Calculations on Co3TeF12 (space group I4/mmm, tetragonal) with r²SCAN yield a net moment of 0.28 μB per atom.
Calculations on B1 ZrN with r²SCAN (remark: without LO-TO splitting) yield a top optical phonon of 488 cm⁻¹.
With PBEsol, we obtain for ZrWN2 (space group P4/mmm, tetragonal) a density of states within about 0.2 eV of the Fermi level of 0.531 states/eV per atom and a mean Fermi velocity of 6.012 10⁵ m/s.
Calculations on a nanosheet of ScSbSe2Te with HSE06 (remark: doubtful) yield an ionization potential of 6.38 eV.
When NaNbO3 (Pbcm) is measured, the smallest direct gap is 4.45 eV (295 K, spectroscopic ellipsometry). Calculations on NaNbO3 (space group R3m, rhombohedral) with HSE06@PBE yield a calculated smallest direct gap of 5.280 eV.
With MACE-MPA-0 (machine-learned potential), we obtain for Ba2ZrPbO6 (space group P4/mmm, tetragonal) a shear modulus (Hill average) of 64.83 GPa and a Young's modulus (Hill average) of 164.6 GPa.
Calculations on InB7N8 (space group Imm2, orthorhombic) with MACE-MPA-0 (machine-learned potential) (remark: doubtful: it includes the strain energy of another functional's geometry) yield an energy of formation of -0.53 eV per atom.
With PBE, we obtain for HfNbTi2O8 (space group Pmmm) (+1% biaxial strain in the (100) plane) a volume of 11.7 Å³ per atom.
Calculations on Co7NiSi8 (space group R3, rhombohedral) with PET-OMat-S (machine-learned potential) yield an energy of formation of -0.60 eV per atom.
With LDA, we obtain for Pb2Si3C3Sn2 (space group R3m) (at 12 GPa) a density of states within about 0.2 eV of the Fermi level of 0.279 states/eV per atom.
Calculations on ordered Hf0.25Zr0.5Ti0.25Si (space group Pmm2, orthorhombic) with WC yield a density of states within about 0.2 eV of the Fermi level of 0.439 states/eV per atom.
Calculations on Pt2Si (space group P63/mmc, hexagonal) (at p = 3 GPa) with LDA yield a density of states within about 0.2 eV of the Fermi level of 0.430 states/eV per atom.